Formula	Symmetry	Case	Method	Remark	Result	expt.
NbHfSi4	Amm2	-	GGA-PBEsol	-	volume per atom 15 Å³ per atom	-
wurtzite ZnO	P63mc	+5.4% shear strain between [0001] and [11-20]	GGA-PBE	without LO-TO splitting	ω_max(Γ) 509 cm⁻¹	ZnO (P63mc): highest zone-centre phonon = 552 cm⁻¹ (the silent B1 mode, at 10 K, by inelastic neutron scattering, on a single crystal)
Nb2TiVO8	Cm	+0.75% uniaxial strain along [001]	LDA	-	lattice parameter a 12.26 angstrom; unit-cell edge length b 3.845 angstrom; lattice parameter c 6.575 angstrom; calculated density 4.637 g/cm3; average nearest-neighbor distance 1.878 angstrom; shortest Ti–neighbor distance in the first coordination shell 1.760 angstrom	-
half-Heusler TiPtSn	F-43m	-	LDA	-	static dielectric constant κ 25	-
CaSO4	F-43m	uniaxially strained by +2% along [111], zero transverse strain	r²SCAN	-	static dielectric constant κ 3	unstrained CaSO4 (anhydrite, Cmcm): static permittivity = 6.35 (at GHz frequency)
ReSnO5	I4mm	under an applied pressure of 1.5 GPa	RPBE	-	computed Eg 0.0 eV	-
Co2PtNi	Cmmm	-2.25% uniaxial strain along [001]	GGA-PBE	-	DOS near EF (about ±0.2 eV) 1.014 states/eV per atom; average vF 3.413 10⁵ m/s; spin polarisation near the Fermi level -65.23 %; maximum local spin moment 1.722 μ_B	-
AlGa2As2Sb	Cm	uniaxially strained by -2.25% along [001]	PET-OMAD-S+D3(BJ) (machine-learned potential)	-	volume per atom 24 Å³ per atom	-
ordered Ga0.25Al0.75As	Amm2	-	GW (G0W0 from PBE)	-	computed Eg (direct) 1.929 eV	Ga0.25Al0.75As (alloy, F-43m): smallest direct gap = 2.42 eV (300 K, Schottky barrier photoresponse)
AuO2	I4_1/amd	-	LDA	-	volume per atom 14 Å³ per atom	-
In3BP2As2	R3m	-	GFN1-xTB (tight binding)	without LO-TO splitting	ω_max(Γ) 622 cm⁻¹	-
TiS	P6_3/mmc	+2.25% (0001) biaxial strain	PET-OMAD-S (machine-learned potential)	-	strain energy 8.212 meV atom⁻¹; mean in-plane normal stress in the tension-positive convention 3.838 GPa	-
Co5PtFeMn	Pmmm	uniaxially strained by -3.6% along [001]	BLYP	-	net magnetization 1.4 μB/atom	-
PtVS2Se2	P-3m1	-	LDA (VWN)	-	DOS near EF (about ±0.2 eV) 0.490 states/eV per atom; spin polarisation near the Fermi level 72.90 %; maximum local spin moment 1.220 μ_B	-
Ta3Ru8Al	R3m	-	GGA-PBEsol	-	volume per atom 15 Å³ per atom	-
α-quartz SiO2	P3_221	-1.2% (0001) biaxial strain	HSE06@PBE	-	computed Eg 7.6 eV	unstrained SiO2 (α-quartz, P3121): band gap = 8.9 eV
Co6MoAl	P4/mmm	-	RPBE	doubtful: it includes the strain energy of another functional's geometry	heat of formation -0.1 eV per atom	-
Sn2CaBaO6	I-42m	-	GGA-PBEsol	-	computed Eg (direct) 1.622 eV	-
HfSe2	-	2D sheet, -0.8% in-plane biaxial strain	LDA	-	computed Eg (direct) 1.275 eV	-
Na	Im-3m	-	PET-OMat-S (machine-learned potential)	-	B0 8 GPa	bulk modulus = 6.6 GPa (bcc, single crystal, 300 K, adiabatic)
Al3InP3As	Pmm2	-	GGA-PBE	-	computed Eg (direct) 1.569 eV	-
ordered WS1.5Se0.5	-	2D sheet, +4% in-plane biaxial strain	GFN1-xTB (tight binding)	-	electron effective mass 0.37 m₀	-
Nb2TaK3O9	Cm	-	GGA-PBEsol	doubtful	hole effective mass (harmonic mean over directions) 1.506 m₀	-
Li7Mg	P-6m2	+1.6% biaxial strain in the (0001) plane	GGA-PBEsol	-	lattice parameter a 6.172 angstrom	-
Cu2LaSi2	I4/mmm	-	CHGNet 0.3.0 (machine-learned potential)	-	volume per atom 17 Å³ per atom	-
Al2In3Sc2N7	R3m	uniaxially strained by +0.5% along [0001]	r²SCAN	-	volume per atom 11 Å³ per atom	-
Ti2ZrHf2S10	-	2D sheet, in-plane uniaxial ε = +1%, ⊥ shortest lattice translation	revPBE	-	ionization potential (IP) 6.0 eV	-
Ni4ZrSrP4	C2/m	-0.5% (100) biaxial strain	GGA-PBEsol	-	DOS near EF (about ±0.2 eV) 0.323 states/eV per atom; strain energy 0.519 meV atom⁻¹; mean in-plane normal stress in the tension-positive convention -1.303 GPa	-
BaSrAl8	Cmmm	-1.6% uniaxial strain along [100]	GGA-PBE	-	strain energy 1.781 meV atom⁻¹; applied uniaxial stress (σ > 0 for tension) -1.543 GPa	-
GeSi2O6	C2	(001) in-plane biaxial strain of +1.5%, no out-of-plane cell relaxation	rigid-ion Morse (force field)	-	strain energy 1.381 meV atom⁻¹; mean in-plane normal stress in the tension-positive convention 1.053 GPa	-
Ta5CB4	R-3m	at 3 GPa	GGA-PBE	-	volume per atom 12 Å³ per atom	-
TaWS2Se2	P3m1	-1.5% biaxial strain in the (0001) plane	PBE+D3(BJ)	-	volume per atom 19 Å³ per atom	-